* Mn5Fe2Se8 (space group I-4m2, #119): r2SCAN+rVV10 formation energy per atom -0.69 eV/atom
* Li4HfO3F2 (space group Immm, #71): DFT-r2SCAN ρ 5.24 g/cm3, energy above the convex hull of competing phases 21 meV atom⁻¹, cohesive energy 5.35 eV/atom
* GdOsB2 (space group Pnma, #62): DFT-r2SCAN formation energy per atom -0.55 eV/atom
* alpha-ZrPt: DFT-r2SCAN B0 178 GPa
* LiLa4CoO8 (space group C2/m, #12): DFT-HSE06 computed energy gap 3.92 eV
* Na2MgFeO4 (space group P2/c, #13): r2SCAN+U net spin moment 0.00 μB per atom
* BaTiTeO6 (space group P-31c, #163), without spin polarization: DFT-PBE cell volume per atom 15.6 Å3/atom
* Cs2BiTaO6 (space group Fm-3m, #225): DFT-HSE06 computed energy gap 1.00 eV
* Mg4FeH6 (space group Cmmm, #65), gap: HSE06, wavelength: 589, thickness: 500: r2SCAN with independent particles and HSE06's gap, at long wavelengths independent-particle refractive index in the long-wavelength limit 3.02, long-wavelength birefringence in the independent-particle approximation 0.769
* UTa4C5 (space group P63/mmc): DFT-r2SCAN formation energy per atom -0.66 eV/atom
* CaSn3Se4 (space group Pm-3m): r2SCAN+rVV10 cell volume per atom 26.7 Å3/atom
* NiPdGe (space group P4/nmm): DFT-r2SCAN formation energy per atom -0.44 eV/atom
* CuFeCl4 (space group Cmcm, #63): r2SCAN+rVV10 ρ 3.52 g/cm3, energy above the convex hull of competing phases 35 meV atom⁻¹, cohesive energy 3.37 eV/atom
* NiMnSe3 (space group P21/c, #14): r2SCAN+rVV10 formation energy per atom -0.39 eV/atom
* 4H-SnSe2: optB86b-vdW cell volume per atom 26.2 Å3/atom [experiment: SnSe2 (P-3m1): volume 25.74 Å³/atom (diffraction)]
* CeOsB2 (space group Pnma, #62): DFT-r2SCAN ρ 11.37 g/cm3, cohesive energy 6.69 eV/atom, DOS(EF) 0.063 per eV per atom
* Ba7O2H7Cl3 (space group R3m, #160): DFT-HSE06 computed min. direct gap 2.14 eV
* CsC6P (space group C2/m, #12): r2SCAN+rVV10 net spin moment 0.00 μB per atom
* Ba3In2O5Cl2 (space group I4/mmm, #139), (0 0 1) surface, against: water: HSE06, with the vacuum from r2SCAN HSE06 ionization potential 6.20 eV, electron affinity χ calculated with HSE06 3.27 eV
* LiRaI3 (space group Pm-3m, #221): r2SCAN+rVV10 ρ 5.68 g/cm3, energy above the convex hull of competing phases 94 meV atom⁻¹, cohesive energy 3.22 eV/atom
* PbSnTe2 (space group R-3m, #166): DFT-r2SCAN B0 43 GPa
* KFeO (space group I4/mmm, #139): DFT-HSE06 computed energy gap 0.72 eV
* Lu4Ni (space group P21/c, #14): DFT-PBE ρ 10.02 g/cm3, energy above the convex hull of competing phases 9 meV atom⁻¹, cohesive energy 4.49 eV/atom, DOS(EF) 1.22 per eV per atom
* AgInS2 (space group R-3m, #166): r2SCANh cell volume per atom 19.9 Å3/atom [experiment: volume 19.76 Å³/atom (diffraction)]